Computed values

Crystal; Space group; System; Functional; Remark; Result; measured
MgLaIrGe2 (100); I-4m2; d_slab = 10.4 Å; r2SCAN; -; "avg. NN distance rNN 2.619 angstrom; z_max − z_min of the slab's atomic positions 8.972 angstrom; shortest interatomic distance 2.434 angstrom"; -
KAsF6 (001); C2/m; d_slab = 16.8 Å; r²SCAN+rVV10; -; surface energy per unit area 0.13 J m-2; -
NbWS3Se; -; neutral S on the Se site in a sheet, supercell size: 36 atoms; HISS; -; electronic DOS in a window of about ±0.4 eV centered on the Fermi energy 0.265 states/eV per atom; -
ZnAs2; P43212; -; SCAN+rVV10; doubtful: it includes the strain energy of another functional's geometry; E_form -0.15 eV per atom; ZnAs2 (P21/c): formation enthalpy = -73.61 kJ/mol (emf of a molten-salt cell)
Ti6V2FePt3N3; C2/m; -; MACE-MPA-0 (machine-learned potential); -; average volume per atom 12.9 Å3/atom; -
HfZrTa2Se8; Cm; V substituting for Ta (site 2 of 2), 1 in 4; HSE06; -; "electronic DOS in a window of about ±0.4 eV centered on the Fermi energy 0.231 states/eV per atom; spin polarization ratio near the Fermi energy 1.61 %; total spin magnetic moment of the cell 1.601 μB; largest local magnetic moment (spin contribution) 1.909 μB"; -
CdTaNbO6; Cm; -; MACE-MPA-0 (machine-learned potential); -; bulk modulus 102 GPa; -
ordered Sn0.375Si0.625; P3m1; -; PET-MAD-S 1.6 (machine-learned potential); -; bulk modulus 63 GPa; -
TaIrCo4; F-43m; neutral Ir vacancy, 24-atom cell; HISS; -; largest local magnetic moment (spin contribution) 2.096 μB; -
V4AuSiB2; Amm2; -; r2SCAN; -; "a-axis lattice constant 12.79 angstrom; b lattice parameter 2.976 angstrom; unit cell dimension c 5.153 angstrom; D_calc 7.630 g/cm^3; avg. NN distance rNN 2.220 angstrom; avg. distance from Si to its 12 NNs 2.758 angstrom"; -
Mg3BN3 (110); P4/mmm; d_slab = 8.7 Å; HSE06; -; E_vac − E_CBM 2.75 eV; -
RhAu2Bi4; C2/m; neutral Bi vacancy (site 1 of 3), 28-atom cell; HSE06; -; electronic DOS in a window of about ±0.4 eV centered on the Fermi energy 0.434 states/eV per atom; -
TaRh; -; slab model of the (001) surface, ~11 Å thick ({0001} of the parent hexagonal lattice); r2SCAN; doubtful: this method may have relaxed the cell to another structure than the given one; electronic DOS in a window of about ±0.2 eV centered on the Fermi energy 0.669 states/eV per atom; -
Sr2TcO4; -; slab model of the (001) surface, thickness: approx. 13 Å; TM; -; E_vac − EF 2.00 eV; -
B2 CoAl; -; Pb replacing Al, substituted fraction x = 1/16; LDA; -; electronic DOS in a window of about ±0.4 eV centered on the Fermi energy 0.588 states/eV per atom; -
SrZrO3; Pnma; -; HSE06; -; "calculated largest Eg near the Fermi energy 5.334 eV; calculated HOMO-LUMO gap 5.334 eV"; -
rhombohedral LaCuO3; -; Na replacing La, substituted fraction x = 1/8; HSE06; -; electronic DOS in a window of about ±0.4 eV centered on the Fermi energy 0.179 states/eV per atom; -
β-RbCrCl3 (110); C2/m; d_slab = 12.0 Å; GAM; not the ground state; E_vac − E_CBM 3.48 eV; -
LaAuS2 (010); C2/m; d_slab = 6.9 Å; HSE03; doubtful: it includes the strain energy of another functional's geometry; surface energy per unit area 0.52 J m-2; -
Sc4CoZnGa2; R-3m; Ag replacing Zn, substituted fraction x = 1/4; vdW-DF2; -; "electronic DOS in a window of about ±0.4 eV centered on the Fermi energy 0.644 states/eV per atom; spin polarization ratio near the Fermi energy 3.58 %; total spin magnetic moment of the cell 2.563 μB; largest local magnetic moment (spin contribution) 1.124 μB"; -
Ga2AlAs3 (10-10); P31m; d_slab = 18.0 Å; GAM; doubtful: it includes the strain energy of another functional's geometry; surface energy per unit area 0.50 J m-2; -
IrGe4; P3_121; Pt replacing Ge (site 2 of 3), substituted fraction x = 1/24; HSE06; -; electronic DOS in a window of about ±0.4 eV centered on the Fermi energy 0.203 states/eV per atom; -
Ag2CrGaF8; Cmmm; neutral F vacancy defect (next to 1 Cr), supercell size: 24 atoms; vdW-DF-cx; -; "total spin magnetic moment of the cell 7 μB; largest local magnetic moment (spin contribution) 3.562 μB"; -
Y2Pt6Si (0001); R-3m; d_slab = 11.5 Å; AM05; doubtful: it includes the strain energy of another functional's geometry; surface energy per unit area 1.17 J m-2; -